| compound | symmetry | case | measured | theory | remark | result |
|---|---|---|---|---|---|---|
| CsScS2 | R3m, No. 160 | (11-20) slab, film 9.6 angstroms in thickness | - | DFT-HSE06 | - | valence band maximum below the vacuum level 4.29 eV |
| La5Co2Te | Fmmm | I substituting for Te, 1 in 4 | - | DFT (LDA) | doubtful: the cells may differ in a second way, such as a distortion that only some of them made, so their differences needn't come from the stated change | electronic DOS in a window of about ±0.4 eV centered on the Fermi energy 0.979 states/eV per atom |
| Au3Ag2Sn2 | C2/m, No. 12 | - | - | TASK | - | electronic DOS in a window of about ±0.2 eV centered on the Fermi energy 0.298 states/eV per atom |
| In2Ga2BAs5 | R3m, No. 160 | (11-20) slab, film 4.0 angstroms in thickness | - | DFT-PBEsol | - | valence band maximum below the vacuum level 5.30 eV |
| Ti4Co | I4/m, No. 87 | (100) slab, film 14.0 angstroms in thickness | - | DFT-HSE06 | - | electronic DOS in a window of about ±0.2 eV centered on the Fermi energy 0.766 states/eV per atom |
| HfZr2AuN | P4/mmm, No. 123 | - | - | DFT-r2SCAN | - | shear sound speed (polycrystalline) 2.787 km s⁻¹; θD^el 357.7 K |
| FeSn | - | (10-11) film, ≈8 Å thick, Sn → Pb substitution at the outermost Sn sites | - | DFT (LDA) | - | magnetic moment per atom 0.96 μ_B/atom |
| CsInF3 | R-3 | neutral In vacancy (site 1 of 2), 30-atom cell | - | DFT-PBEsol | doubtful | calculated largest spacing between adjacent energy levels near the Fermi level 1.304 eV |
| NbNi2 | Cmcm | (110) surface, 7.7 Å film | - | DFT-PBEsol | - | electronic DOS in a window of about ±0.2 eV centered on the Fermi energy 0.672 states/eV per atom |
| MgRh3In2 | P-3m1, No. 164 | - | - | HISS | - | electronic DOS in a window of about ±0.4 eV centered on the Fermi energy 0.224 states/eV per atom |
| VIrGa | P-62m, No. 189 | - | - | DFT-PBEsol | - | electronic DOS in a window of about ±0.2 eV centered on the Fermi energy 0.523 states/eV per atom; Hill-averaged shear modulus GH 100.6 GPa; Hill Young's modulus EH 264.1 GPa; single-crystal elastic constant C11 405.2 GPa; single-crystal elastic constant C12 214.2 GPa; single-crystal elastic constant C13 118.7 GPa |
| Mg2VO3 | C2/m | neutral V-on-Mg antisite, 48-atom cell | - | DFT-PBEsol | - | mean outward displacement of first-shell atoms from the defect site 0.031 angstrom; displacement d_max of the most displaced host atom 0.144 angstrom |
| Sr2AuSb | P4/mmm, No. 123 | - | - | DFT-HSE06 | - | electronic DOS in a window of about ±0.4 eV centered on the Fermi energy 0.252 states/eV per atom |
| Cs4CrSe3S | Cm, No. 8 | - | - | PET-OMat-S (machine-learned potential) | - | mean atomic volume 41.3 Å³ per atom |
| orthorhombic CuGeO3 | Pmma | - | a = 4.796, b = 8.466, c = 2.94 Å (orthorhombic, paramagnetic undimerized, 295 K, Pbmm setting, X-ray and neutron powder diffraction, on the paper's own axes) | r²SCAN+D3(BJ) | not the ground state | lattice parameter along the a axis 8.248 angstrom; cell parameter along the b axis 2.937 angstrom; c-axis length 4.845 angstrom |
| La4BiAsPTe | P2/m, No. 10 | - | - | PET-OMAD-S (machine-learned potential) | - | mixing energy relative to La4BiAs2Te and La4BiP2Te in the P2/m structure 1.364 meV/atom |
| ZnReF6 | R-3, No. 148 | (11-20) slab, film 5.2 angstroms in thickness | - | HISS | - | valence band maximum below the vacuum level 8.21 eV |
| Pd2TeSe6 | P-31m, No. 162 | (11-20) slab, film 13.4 angstroms in thickness | - | optPBE-vdW | - | valence band maximum below the vacuum level 5.18 eV |
| Bi2In2Sb2Te9 | Cm, No. 8 | - | - | r²SCAN+D3(BJ) | - | heat of formation -0.26 eV/atom |
| ZrNi2Al5 | C2/m | Hf substituting for Zr, 1 in 4 | - | DFT-r2SCAN | - | substitutional energy 0.39 eV |
| Ti2MnTe6 | - | sheet | - | r²SCAN+rVV10 | - | electronic DOS in a window of about ±0.4 eV centered on the Fermi energy 0.390 states/eV per atom; spin polarisation in the vicinity of the Fermi level 42.82 %; largest on-site spin moment 3.611 Bohr magnetons |
| SrY2Ni4Ga2 | C2/m, No. 12 | v_Ni (q = 0) (9-fold site), 27-atom supercell, referenced to the pure elements | - | SevenNet-0 (machine-learned potential) | - | defect formation enthalpy ΔHf 1.06 eV |
| Rh5Pd | P4/mmm, No. 123 | (110) slab, film 3.8 angstroms in thickness | - | optPBE-vdW | doubtful: it includes the strain energy of another functional's geometry | surface energy σ 2.34 J m⁻² |
| Rb3O4F | I4/mmm, No. 139 | (100) slab, film 10.1 angstroms in thickness | - | DFT-HSE06 | - | electron work function 4.06 eV |
| Cu3Nb2O8 | P-1, No. 2 | Sc_Cu (site 2 of 2), x_Sc = 8.33% | - | r²SCAN+rVV10 | not the ground state | total spin moment per cell 10 Bohr magnetons; largest on-site spin moment 0.679 Bohr magnetons |
| In5GaAs4Sb2 | Pmm2, No. 25 | Al_In (site 1 of 5), 1 of 10 replaced | - | N12 | - | calculated energy gap between occupied and unoccupied states 0.000 eV |
| Ag2BrI | P63mc | sheet, 3 layers | - | r²SCAN+D3(BJ) | doubtful | EA 5.00 eV |
| La3Zn2 | I4/mmm, No. 139 | (101) slab, film 3.7 angstroms in thickness | - | DFT-HSE06 | - | calculated band gap 0.00 eV |
| Mg2Zn3Al2 | - | (010) film, thickness ≈ 10 Å, indices referred to the ordered cell, Cd substituted for the outermost Mg | - | DFT-PBEsol | - | calculated band gap 0.00 eV |
| ScCu4In | F-43m, No. 216 | Ag_Cu, 1 of 16 replaced | - | DFT-PBEsol | - | electronic DOS in a window of about ±0.4 eV centered on the Fermi energy 0.226 states/eV per atom |
| W2CrTeO12 | P1, No. 1 | v_W (q = 0) (5-fold site), simulation box of 32 atoms | - | GW (G0W0@r²SCAN) | - | calculated largest spacing between adjacent energy levels near the Fermi level 1.917 eV; calculated energy gap between occupied and unoccupied states 1.917 eV |
| MgPbSnSe3 | P3m1, No. 156 | (11-20) slab, film 8.3 angstroms in thickness | - | revTPSS | - | valence band maximum below the vacuum level 4.81 eV |